BaPbMnS4 in Fdd2, no. 43 was studied in r2SCAN+rVV10, where its largest atomic magnetic moment equals 4.12 μB, its volume magnetization μ0M equals 0.00 T and its ferromagnetic stabilization energy relative to the lowest competing magnetic order equals -18 meV per magnetic atom.

Within r2SCAN, FeRh3Al4 in P4/mmm, no. 123 (remark: the magnetic order is undecided) is found to have a largest atomic magnetic moment of 1.98 μB, a volume magnetization μ0M of 0.06 T, a magnitude of the spin polarization at the Fermi level of 2 % and a ferromagnetic stabilization energy relative to the lowest competing magnetic order of -7 meV per magnetic atom.

FeSi-type CrSi was studied in r2SCAN (remark: the magnetic order is undecided), where its largest atomic magnetic moment equals 2.04 μB, its volume magnetization μ0M equals 0.28 T, its magnitude of the spin polarization at the Fermi level equals 6 % and its ferromagnetic stabilization energy relative to the lowest competing magnetic order equals -21 meV per magnetic atom.

Within r2SCAN, Fe5Co4Ge in C2/m, no. 12 is found to have a largest atomic magnetic moment of 3.04 μB, a volume magnetization μ0M of 2.08 T, a magnitude of the spin polarization at the Fermi level of 4 % and a ferromagnetic stabilization energy relative to the lowest competing magnetic order of 141.9 meV per magnetic atom.

Within r2SCAN+U, KCaCuMg2V3O12 in C2/c (remark: the magnetic order is undecided) is found to have a largest atomic magnetic moment of 0.65 μB, a volume magnetization μ0M of 0.00 T and a ferromagnetic stabilization energy relative to the lowest competing magnetic order of -0.5 meV per magnetic atom.

Fe4Ta2O9 in Cc was studied in r2SCAN+U, where its largest atomic magnetic moment equals 3.43 μB, its volume magnetization μ0M equals 0.00 T and its ferromagnetic stabilization energy relative to the lowest competing magnetic order equals -11 meV per magnetic atom.

Within r2SCAN, CaCuO2 in P4/mmm is found to have a largest atomic magnetic moment of 0.47 μB, a volume magnetization μ0M of 0.00 T and a ferromagnetic stabilization energy relative to the lowest competing magnetic order of -40 meV per magnetic atom. When CaCuO2 (P4/mmm) is measured, the ordered moment is 0.51 μB (for Cu).

Ti5Ga3 in P63/mcm, no. 193 was studied in r2SCAN, where its largest atomic magnetic moment equals 0.47 μB, its volume magnetization μ0M equals 0.16 T, its magnitude of the spin polarization at the Fermi level equals 44 % and its ferromagnetic stabilization energy relative to the lowest competing magnetic order equals 7 meV per magnetic atom.

Within HSE06, AgMnAs2O7 in C2, no. 5 is found to have a largest atomic magnetic moment of 3.34 μB, a volume magnetization μ0M of 0.00 T and a ferromagnetic stabilization energy relative to the lowest competing magnetic order of -2 meV per magnetic atom.

Within r2SCAN, Y3NiAlSe7 in P63 is found to have a largest atomic magnetic moment of 1.33 μB, a volume magnetization μ0M of 0.00 T and a ferromagnetic stabilization energy relative to the lowest competing magnetic order of -29 meV per magnetic atom.

Within r2SCAN, KNiTiS3 in P21/m is found to have a largest atomic magnetic moment of 0.75 μB, a volume magnetization μ0M of 0.00 T and a ferromagnetic stabilization energy relative to the lowest competing magnetic order of -25 meV per magnetic atom.

Within r2SCAN, UCu2As2 in P-3m1 is found to have a largest atomic magnetic moment of 2.12 μB, a volume magnetization μ0M of 0.00 T, a magnitude of the spin polarization at the Fermi level of 0.00 % and a ferromagnetic stabilization energy relative to the lowest competing magnetic order of -17.9 meV per magnetic atom.

Within r2SCAN+U, La5Mo4O16 in P1, no. 1 is found to have a largest atomic magnetic moment of 1.65 μB, a volume magnetization μ0M of 0.10 T and a ferromagnetic stabilization energy relative to the lowest competing magnetic order of -15 meV per magnetic atom.

VMn3P4 in Pm was studied in r2SCAN, where its largest atomic magnetic moment equals 2.73 μB, its volume magnetization μ0M equals 0.00 T, its magnitude of the spin polarization at the Fermi level equals 0.00 % and its ferromagnetic stabilization energy relative to the lowest competing magnetic order equals -34 meV per magnetic atom.

Sr2FeTaO6 in P21/c was studied in r2SCAN+U, where its largest atomic magnetic moment equals 4.03 μB, its volume magnetization μ0M equals 0.00 T and its ferromagnetic stabilization energy relative to the lowest competing magnetic order equals -23 meV per magnetic atom.

Mn2GaGe in P4/mmm, no. 123 was studied in r2SCAN, where its largest atomic magnetic moment equals 3.71 μB, its volume magnetization μ0M equals 0.00 T, its magnitude of the spin polarization at the Fermi level equals 0.00 % and its ferromagnetic stabilization energy relative to the lowest competing magnetic order equals -133 meV per magnetic atom.

Within r2SCAN, SrRh2 in Fd-3m is found to have a largest atomic magnetic moment of 0.29 μB, a volume magnetization μ0M of 0.11 T, a magnitude of the spin polarization at the Fermi level of 34 % and a ferromagnetic stabilization energy relative to the lowest competing magnetic order of 9 meV per magnetic atom.

Within r2SCAN, Mn3GaC in Pm-3m is found to have a largest atomic magnetic moment of 3.09 μB, a volume magnetization μ0M of 0.00 T, a magnitude of the spin polarization at the Fermi level of 0.00 % and a ferromagnetic stabilization energy relative to the lowest competing magnetic order of -16 meV per magnetic atom. In the lab, it shows an ordered moment of 1.8 μB (for Mn, neutron diffraction) and a saturation moment per atom of 0.852 μB (cubic perovskite, ferromagnetic cubic phase).

Sr3MnTiO7 in Cmcm was studied in r2SCAN, where its largest atomic magnetic moment equals 2.44 μB, its volume magnetization μ0M equals 0.00 T and its ferromagnetic stabilization energy relative to the lowest competing magnetic order equals -18 meV per magnetic atom.

Within r2SCAN+U+rVV10, Sc3VO6 in Ia-3, no. 206 is found to have a largest atomic magnetic moment of 1.57 μB, a volume magnetization μ0M of 0.00 T and a ferromagnetic stabilization energy relative to the lowest competing magnetic order of -1 meV per magnetic atom.

CaLa3H8 in Pm-3m was studied in r2SCAN (remark: the magnetic order is undecided), where its largest atomic magnetic moment equals 0.04 μB, its volume magnetization μ0M equals 0.06 T and its magnitude of the spin polarization at the Fermi level equals 22 %.

Within r2SCAN, Zr2B in R-3m, no. 166 (remark: the magnetic order is undecided) is found to have a largest atomic magnetic moment of 0.06 μB, a volume magnetization μ0M of 0.00 T, a magnitude of the spin polarization at the Fermi level of 0.00 % and a ferromagnetic stabilization energy relative to the lowest competing magnetic order of -5 meV per magnetic atom.

CrTaO4 in I41md, no. 109 was studied in r2SCAN+U, where its largest atomic magnetic moment equals 2.44 μB, its volume magnetization μ0M equals 0.00 T and its ferromagnetic stabilization energy relative to the lowest competing magnetic order equals -1 meV per magnetic atom.

Li4Ni3Ti3Nb2O16 in Cm, no. 8 was studied in r2SCAN+U, where its largest atomic magnetic moment equals 1.67 μB, its volume magnetization μ0M equals 0.00 T and its ferromagnetic stabilization energy relative to the lowest competing magnetic order equals -2 meV per magnetic atom.

FeSbO4 in I41md, no. 109 was studied in r2SCAN+U, where its largest atomic magnetic moment equals 4.00 μB, its volume magnetization μ0M equals 0.00 T and its ferromagnetic stabilization energy relative to the lowest competing magnetic order equals -102 meV per magnetic atom.

Fe2O(BO3) in P21/c was studied in r2SCAN+U, where its largest atomic magnetic moment equals 3.95 μB, its volume magnetization μ0M equals 0.00 T and its ferromagnetic stabilization energy relative to the lowest competing magnetic order equals -45 meV per magnetic atom.

Within r2SCAN+U+rVV10, BaCu4VO(PO4)4 in P4212, no. 90 is found to have a largest atomic magnetic moment of 0.73 μB, a volume magnetization μ0M of 0.00 T and a ferromagnetic stabilization energy relative to the lowest competing magnetic order of -9 meV per magnetic atom.

Mn3Ni in P63/mmc, no. 194 was studied in r2SCAN, where its largest atomic magnetic moment equals 3.70 μB, its volume magnetization μ0M equals 0.80 T, its magnitude of the spin polarization at the Fermi level equals 39 % and its ferromagnetic stabilization energy relative to the lowest competing magnetic order equals -199 meV per magnetic atom.

Within r2SCAN, cobalt blue (CoAl2O4) is found to have a largest atomic magnetic moment of 2.43 μB, a volume magnetization μ0M of 0.00 T and a ferromagnetic stabilization energy relative to the lowest competing magnetic order of -17 meV per magnetic atom. When CoAl2O4 (Fd-3m) is measured, the ordered moment is 1.9 μB (spinel, for Co, 3 K, neutron powder diffraction).

Within r2SCAN, Mn6Co5Ga in P3m1, no. 156 is found to have a largest atomic magnetic moment of 3.38 μB, a volume magnetization μ0M of 1.46 T, a magnitude of the spin polarization at the Fermi level of 100 % and a ferromagnetic stabilization energy relative to the lowest competing magnetic order of -89 meV per magnetic atom.

Mn2FeB2 in Cmmm, no. 65 was studied in r2SCAN, where its largest atomic magnetic moment equals 2.57 μB, its volume magnetization μ0M equals 1.72 T, its magnitude of the spin polarization at the Fermi level equals 5 % and its ferromagnetic stabilization energy relative to the lowest competing magnetic order equals 31 meV per magnetic atom.

Within r2SCAN+U, MnMoO4 in C2/c is found to have a largest atomic magnetic moment of 4.17 μB, a volume magnetization μ0M of 0.17 T and a ferromagnetic stabilization energy relative to the lowest competing magnetic order of -4.9 meV per magnetic atom.